Computed values

With r2SCAN+rVV10, we obtain for AgRb2Cl3 (Pnma, No. 62) a bulk elastic modulus of 21 GPa. As measured, it has a bulk modulus of 19.5 GPa (single crystal, 293 K, single-crystal X-ray diffraction in a diamond anvil cell).

Calculations on Sn6Sc5Y5 (Amm2, No. 38) with r²SCAN yield a bulk elastic modulus of 71 GPa.

With r²SCAN, we obtain for Ni2Er5Te2 (Cmcm, No. 63) a bulk elastic modulus of 64 GPa.

With r²SCAN, we obtain for Zn4Au2Y (P42/mnm, No. 136) a bulk elastic modulus of 102 GPa.

With r²SCAN, we obtain for AuAgLa3 (Cmcm, No. 63) a bulk elastic modulus of 45 GPa.

Calculations on VCoMg14O16 (Pmmm, No. 47) with r2SCAN+U yield a bulk elastic modulus of 170 GPa.

Calculations on ZnRh3Sr2 (R-3m, No. 166) with r²SCAN yield a bulk elastic modulus of 100 GPa.

Calculations on AlPS4 (P-42c, No. 112) with r2SCAN+rVV10 yield a bulk elastic modulus of 20 GPa.

With r²SCAN, we obtain for Ca2Sr3Ba2 (C2/m, No. 12) a bulk elastic modulus of 12 GPa.

Calculations on MgYCa2S4 (P2/m, No. 10) with r²SCAN yield a bulk elastic modulus of 74 GPa.

Calculations on C6H4N6O8Pb3 (C2/c, No. 15) with r2SCAN+rVV10 yield a bulk elastic modulus of 36 GPa.

Calculations on AgPt3Ba2Ge4 (P-4m2, No. 115) with r²SCAN yield a bulk elastic modulus of 93 GPa.

Calculations on In3Pt12Mo (P4/mmm, No. 123) with r²SCAN yield a bulk elastic modulus of 230 GPa.

Calculations on Bi5SrO9 (P1, No. 1) with r2SCAN+rVV10 yield a bulk elastic modulus of 55 GPa.

Calculations on Ca2PtGa (P21/m) with r²SCAN yield a bulk elastic modulus of 50 GPa.

Calculations on MoTaCN (Imm2, No. 44) with r²SCAN yield a bulk elastic modulus of 359 GPa.

Calculations on InAgP2Se6 (P-31c, No. 163) with r2SCAN+rVV10 yield a bulk elastic modulus of 29 GPa.

Calculations on Zr5S8 (R-3m, No. 166) with r²SCAN yield a bulk elastic modulus of 76 GPa.

Calculations on AlAsSe3 (C2/m, No. 12) with r2SCAN+rVV10 yield a bulk elastic modulus of 22 GPa.

Calculations on TlHP2O7 (P21/c, No. 14) with r²SCAN yield a bulk elastic modulus of 56 GPa.

Calculations on Ga2Rh3Mg (P4/mmm, No. 123) with r²SCAN yield a bulk elastic modulus of 175 GPa.

Calculations on Sm3NaGeS7 (P63, No. 173) with r²SCAN yield a bulk elastic modulus of 68 GPa.

With r²SCAN, we obtain for RuZrSi (P-62m, No. 189) a bulk elastic modulus of 203 GPa.

Calculations on Al2Cu2PtIrTi2 (P-4m2, No. 115) with r²SCAN yield a bulk elastic modulus of 188 GPa.